Simulation summary

## cubic ZrBaO3, +1.6% [111] uniaxial strain
GW (G₀W₀@LDA) results
calculated direct gap E_g,dir: 5.052 eV
experiment: unstrained ZrBaO3 (cubic perovskite, Pm-3m): smallest direct gap = 4.89 eV (UV-visible transmittance)